First-principles data

According to DFT (r2SCAN), InAlSb2 [P3m1, trigonal] has a theoretical lowest direct bandgap of 0.840 eV.
As measured, unstrained MoSe2 (P63/mmc) has a smallest direct gap of 1.42 eV (bulk). At the rev-vdW-DF2 level, 3R-MoSe2 [R3m, rhombohedral] (+2.4% biaxial strain in the (0001) plane, other dimensions held) shows a theoretical lowest direct bandgap of 1.273 eV.
In experiments on BaTiO3 (tetragonal, P4mm), the smallest direct gap is 3.13 eV (single crystal, 298 K, from k^2 extrapolation, optical absorption edge). At the DFT (PBEsol) level, rhombohedral BaTiO3 shows a theoretical lowest direct bandgap of 2.515 eV.
At the r2SCAN0 level, AlSiTe3 [C2/m, monoclinic] (+1% biaxial strain in the (001) plane) shows a theoretical lowest direct bandgap of 2.641 eV.
At the BEEF-vdW level, Ba2ZrGeO6 [Fm-3m] shows a theoretical lowest direct bandgap of 3.462 eV.
According to DFT (PBEsol), SiSn [P63mc, hexagonal] has a theoretical lowest direct bandgap of 0.356 eV.
At the hybrid DFT (HSE06) level, MgSn2S3 [I4/mmm, tetragonal] shows a theoretical lowest direct bandgap of 1.131 eV.
At the DFT (LDA) level, In2Al3As4Sb [R3m, rhombohedral] (on the lattice of In2Al3P4Sb) shows a theoretical lowest direct bandgap of 0.722 eV.
According to DFT (LDA), Rb2HfCl2Br4 [C2/m, monoclinic] has a theoretical lowest direct bandgap of 3.062 eV.
According to PBEsol0+SOC, Cd4HgSe5 [R3m, rhombohedral] (at 8 GPa) has a theoretical lowest direct bandgap of 1.624 eV.
At the hybrid DFT (HSE06) level, K2TlInO4 [P2/m, monoclinic] shows a theoretical lowest direct bandgap of 2.736 eV.
According to hybrid DFT (HSE06), MgCd4SeTe4 [Imm2, orthorhombic] has a theoretical lowest direct bandgap of 1.654 eV.
Measurements on unstrained MgWO4 (wolframite, P2/c) find a band gap of 4.06 eV (direct, optical absorption). According to HSEsol, wolframite-type MgWO4 [P2/c, monoclinic] (+3.38% shear strain between [100] and [010]) has a theoretical lowest direct bandgap of 4.903 eV.
At the QSGW level, CO2 [R-3m] (at 3 GPa) shows a theoretical lowest direct bandgap of 13.19 eV.
When unstrained SiC (3C, F-43m) is measured, the smallest direct gap is 6.0 eV (298 K). According to SOGGA11-X, 2H-SiC [P63mc, hexagonal] (+1% uniaxial strain along [11-20]) has a theoretical lowest direct bandgap of 6.934 eV.
According to DD-PBE0, SiS2 [P6322, hexagonal] has a theoretical lowest direct bandgap of 3.248 eV.
According to HISS+SOC, K4NiP2S8 [P-1, triclinic] has a theoretical lowest direct bandgap of 3.684 eV.
In the lab, Si (Cmcm) shows a smallest direct gap of 1.51 eV (single crystal, optical absorption). According to DFT (r2SCAN), open-framework Si (Si24) [Cmcm] has a theoretical lowest direct bandgap of 0.781 eV.
At the vdW-DF-cx level, CaMgSeS [Amm2, orthorhombic] (-3.6% uniaxial strain along [010]) shows a theoretical lowest direct bandgap of 2.669 eV.
At the DFT (PBEsol) level, Y2ScInN4 [I4/mmm, tetragonal] shows a theoretical lowest direct bandgap of 0.623 eV.
In experiments on unstrained Sr2CuInO3S (P4/nmm), the band gap is 2.29 eV (powder, diffuse reflectance). At the hybrid DFT (HSE06) level, Sr2CuInO3S [P4/nmm, tetragonal] (-0.8% biaxial strain in the (001) plane) shows a theoretical lowest direct bandgap of 2.026 eV, an E(ε) − E(0) of 1.240 meV per atom and an avg. in-plane stress (+ = tension) of -1.545 GPa.
According to r2SCAN50, Pb2Zn3S2Se3 [R3m, rhombohedral] has a theoretical lowest direct bandgap of 3.845 eV.
At the GW (G0W0 from HSE06) level, Li3PSe4 [Pmn21] (at 6 GPa) shows a theoretical lowest direct bandgap of 3.638 eV.
According to hybrid DFT (HSE06), InAl3P4 [P-4m2] has a theoretical lowest direct bandgap of 2.285 eV.
According to hybrid DFT (HSE06), MoSeTe [R3m, rhombohedral] (+3% biaxial strain in the (0001) plane) has a theoretical lowest direct bandgap of 1.533 eV.
At the evGW0@r2SCAN level, Ga2TeS [P-3m1] (+4.5% shear strain between [1-100] and [0001]) shows a theoretical lowest direct bandgap of 1.827 eV.
According to DD-RSH-CAM, AuC2N3 [Cmcm, orthorhombic] (+2.4% biaxial strain in the (001) plane) (remark: doubtful: the step to a band edge, which was taken from another method's bands, may not hold here) has a theoretical lowest direct bandgap of 5.017 eV.
As measured, unstrained InSe (rhombohedral, R3m) has a smallest direct gap of 1.35 eV. At the DFT (r2SCAN) level, gamma-InSe (-1% uniaxial strain along [1-100]) shows a theoretical lowest direct bandgap of 0.959 eV.
According to M06-SX, Cs2H2FCl3 [Fmm2, orthorhombic] (-1.2% uniaxial strain along [100]) has a theoretical lowest direct bandgap of 6.196 eV.
As measured, GaS (P63/mmc) has a smallest direct gap of 2.92 eV (modulated reflectance at room temperature). According to DD-r2SCANH, GaS [Pnnm, orthorhombic] has a theoretical lowest direct bandgap of 3.190 eV.
Measurements on ZnS (4H, P63mc) at ambient pressure find a band gap of 3.85 eV. At the DD-RSH-CAM level, 4H-ZnS [P63mc] (at 5 GPa) shows a theoretical lowest direct bandgap of 4.221 eV.
At the WC level, CdGaAlSSe3 [P1, triclinic] (-2% biaxial strain in the (001) plane) shows a theoretical lowest direct bandgap of 1.919 eV.